Formula	Space group	Case	Method	Theoretical energy band gap [eV]	measured
alpha-quartz GeO2	P3221	-	DFT (PBE)	3.24	band gap 6.6 eV (hexagonal, quartz type)
ordered Mo0.25W0.75Si2	C2/m	-	DFT (PBE)	0.00	-
ScGaAlN3	I4mm	-3% biaxial strain in the (001) plane, other dimensions held	DFT-LDA	0.49	-
wurtzite CdS	P63mc	+1% strain applied along the [11-20] axis	DFT (PBEsol)	1.06	unstrained CdS (P63mc): band gap 2.4 eV (bulk)
AlGaNAs	Pmm2	+1.5% strain applied along the [100] axis	rSCAN	0.00	-
HfSiO4	P2	-	HSE06@PBE	6.44	HfSiO4 (amorphous): band gap 6.0 eV
ordered K0.5Na0.5AlTe2	I422	-	PBE0@PBE	2.85	-
MoTiS2Se2	P3m1	cell parameters taken from WMoS2Se2	DFT (PBEsol)	0.00	-
GeSi7	P-43m	-	r2SCAN0	1.73	-
ordered ZnZr0.5Ti0.5O3	C2/m	(001)-plane biaxial strain: +1%	HSEsol	3.80	-
Co2NiAl	I4/mmm	+0.75% shear strain between [100] and [001]	DFT (PBEsol)	0.00	-
ordered Ba0.5Ca0.5HfO3	Pmm2	-	DFT (r2SCAN)	4.19	-
Ga5AsSb4	Imm2	-1.5% uniaxial strain along [100]	PBE+D3	0.00	unstrained GaAs0.2Sb0.8 (alloy, F-43m): band gap 0.68 eV (polycrystal, 300 K, optical)
ordered InP0.25As0.25Sb0.5	I-4	(001)-plane biaxial strain: +0.75%	DFT-LDA	0.00	-
AgP2BiSe6	-	two-dimensional (2D) nanosheet, isotropic in-plane strain of +3%	DFT (PBE)	1.31	-
alpha-IrNa2O3	-	-	DFT (PBEsol)	0.00	band gap 0.34 eV (monoclinic layered honeycomb, single crystal, 130 K, angle-integrated photoemission with in-situ potassium deposition)
ordered Ga0.5Al0.5P0.25As0.75	P-4m2	-	SCAN	1.54	-
ScCN	C2/m	-	DFT-LDA	0.78	-
NbLiO2	P63/mmc	+1% (0001) biaxial strain, out-of-plane dimension fixed	GW (G0W0@PBE)	2.31	-
Ti4HfC2N3	Imm2	(001)-plane biaxial strain: +1%	DFT (PBE)	0.00	-
SnCdTe3	R3m	[1-100] axis strained by +4.5%, remaining dimensions unchanged	DFT (PBE)	0.00	-
tetragonal ZrO2	-	-	GW (G0W0@PBE)	5.47	band gap 5.8 eV (tetragonal)
GeWO5	I4mm	-	HSE06@PBE	3.75	-
NiCoGeSi	Pmn21	(001)-plane biaxial strain: -2.4%	DFT (PBE)	0.00	-
zinc-blende Si0.5Ge0.5	-	-	vdW-DF-cx	0.64	Si0.5Ge0.5 (alloy, amorphous): optical gap 1.45 eV (film, hydrogenated a-Si,Ge:H, about 50 at.% Ge, glow discharge, Tauc plot)
ordered Sn0.375Ge0.625	P3m1	(0001)-plane biaxial strain: -1%	DFT (PBE)	0.00	-
V2Ti2HfN5	R-3m	+0.8% strain applied along the [0001] axis	DFT (PBEsol)	0.00	-
PtRb2H6	Fm-3m	-	HSE06@PBE	5.00	-
NbTa2HfC4	Cmmm	-	r2SCAN+rVV10	0.00	-
Si2CGe	P3m1	-2.4% strain applied along the [0001] axis	GFN1-xTB (tight binding)	0.00	-
AuCu	P4/mmm	cell parameters taken from CuIn	DFT (PBE)	0.00	-
Al3InN4	Amm2	Ima2 order	SCAN	2.40	-